Computed values

HfTi₅N₆ (P3̄1m) (on the lattice of HfMo5N6) was studied in PBEsol, where its electronic density of states near the Fermi level (within about 0.4 eV) equals 0.595 states/eV per atom.
Ga₂TeSe (P3̄m1) (+1.5% uniaxial strain along [1-100]) was studied in r²SCAN+rVV10, where its calculated electronic band gap equals 0.80 eV. Measurements on GaTe0.5Se0.5 (alloy, monoclinic, C2/m) find a band gap of 1.8 eV (nanostructure, photoluminescence).
Within HSE06@PBE, lutetium orthoniobate (Pmc2₁) is found to have a calculated smallest valence-to-conduction band gap at the same k-point of 5.279 eV.
CdLiBi (P4/nmm) was studied in PBEsol, where its V/N equals 22.8 Å3/atom.
Within r²SCAN, Co2Ni3Si10 (I4/mmm) is found to have a V/N of 12.7 Å3/atom.
FePtPdNi (P2/m) (+1.5% uniaxial strain along [100]) was studied in r²SCAN+rVV10, where its electronic density of states near the Fermi level (within about 0.2 eV) equals 0.797 states/eV per atom, its Fermi velocity averaged over the Fermi surface equals 3.601 10⁵ m/s, its degree of spin polarisation around EF equals -60.50 % and its largest local magnetic moment (spin contribution) equals 3.300 μ_B.
Within rev-vdW-DF2, rhombohedral chromium trichloride is found to have a magnetic moment per atom of 0.75 μB/atom. When CrCl3 (R-3) is measured, the saturation moment per atom is 0.75 μB (rhombohedral low-temperature phase, in a saturating field, 2 K, magnetization).
ScGaSb₂ (P3m1) was studied in PET-OMAD-S (machine-learned potential) (remark: without LO-TO splitting), where its highest phonon wavenumber at q = 0 (without LO–TO splitting) equals 240 cm-1.
LaNdO₃ (P3m1) was studied in MACE-MPA-0 (machine-learned potential), where its c44 equals 61.42 GPa, its Hill-averaged Poisson ratio equals 0.355, its speed of sound (longitudinal, polycrystalline) equals 4.947 km/s, its aggregate shear-wave velocity VS equals 2.345 km/s and its θD from the mean sound velocity equals 311.2 K.
Within PBE, TiVP₄O₁₄ (P1) (-1% biaxial strain in the (001) plane) is found to have a lattice parameter a of 4.841 Å, a b-axis lattice constant of 6.887 Å, a c lattice constant of 8.216 Å, a crystal density of 2.803 g/cc, a mean nearest-neighbor separation of 1.575 Å and a shortest O nearest-neighbour distance of 1.519 Å.
Within PET-OMat-S (machine-learned potential), Ag₈Cu₇Al (P3m1) (-1.5% uniaxial strain along [11-20]) is found to have a V/N of 15.1 Å3/atom.
Within LDA, Al₂O₂Se (I4/mmm) (remark: doubtful: the cell is unstable against strain in DFT) is found to have a c11 of 252.1 GPa, a c12 of 162.6 GPa, a c13 of 40.74 GPa, a c33 of 199.9 GPa and a c44 of -33.21 GPa.
CsCl-type LuIr (-0.5% biaxial strain in the (001) plane) was studied in PBEsol (remark: doubtful), where its electronic density of states near the Fermi level (within about 0.2 eV) equals 0.216 states/eV per atom and its Fermi velocity averaged over the Fermi surface equals 2.505 10⁵ m/s.
Within PBEsol, TaV₃Si₃Ge (Pmm2) (on the lattice of TaTi3Si3Ge) is found to have an electronic density of states near the Fermi level (within about 0.2 eV) of 0.799 states/eV per atom.
Co₂AlNi (Pmmm) was studied in EAM (force field), where its G_VRH equals 39.77 GPa, its Hill Young's modulus EH equals 106.3 GPa, its Hill-averaged Poisson ratio equals 0.336, its speed of sound (longitudinal, polycrystalline) equals 4.835 km/s, its aggregate shear-wave velocity VS equals 2.404 km/s and its θD from the mean sound velocity equals 348.1 K.
Within PBEsol+D3, α-caustic soda (Cmcm) is found to have a formation energy from the elements of -1.48 eV/atom. Measurements on it find a formation enthalpy of -425 kJ/mol (rhombic, 298 K).
Within MACE-MPA-0 (machine-learned potential), In₈PAs₇ (I4̄2m) (-0.75% biaxial strain in the (110) plane) is found to have a V/N of 29.0 Å3/atom.
chromium disulfide (P3̄m1) was studied in HSE06, where its magnetic moment per atom equals 0.71 μB/atom.
Within WC, orthorhombic dicalcium silicide (-3% uniaxial strain along [010]) is found to have a directionally averaged hole effective mass (harmonic mean) of 0.443 m_0, an E_strain of 4.297 meV/atom and a σ (uniaxial, tension positive) of -1.711 GPa.
LuBiAl₂O₆ (P4/mmm) (at 2.5 GPa) was studied in PBE, where its V/N equals 10.3 Å3/atom.
CaAgAs (P6₃/mmc) was studied in LDA, where its V/N equals 20.8 Å3/atom. In the lab, CaAgAs (P-62m) shows a volume of 21.32 Å³/atom (diffraction).
GeSi₂N₄ (R3m) (-1.2% uniaxial strain along [1-100]) was studied in PBE, where its lattice parameter a equals 5.588 Å, its c lattice constant equals 13.89 Å, its crystal density equals 4.867 g/cc, its mean nearest-neighbor separation equals 1.857 Å, its shortest N nearest-neighbour distance equals 1.797 Å and its longest N–X distance (X = first-shell neighbor) equals 1.989 Å.
Cd₄Mn₂S₃Se₃ (P3m1) (on the lattice of Cd4Zn2S3Se3) was studied in PBEsol, where its largest local magnetic moment (spin contribution) equals 4.180 μ_B.
TaNbO₅ (Pm) (+2% uniaxial strain along [001]) was studied in PBEsol, where its electron effective mass m* equals 0.65 m_0.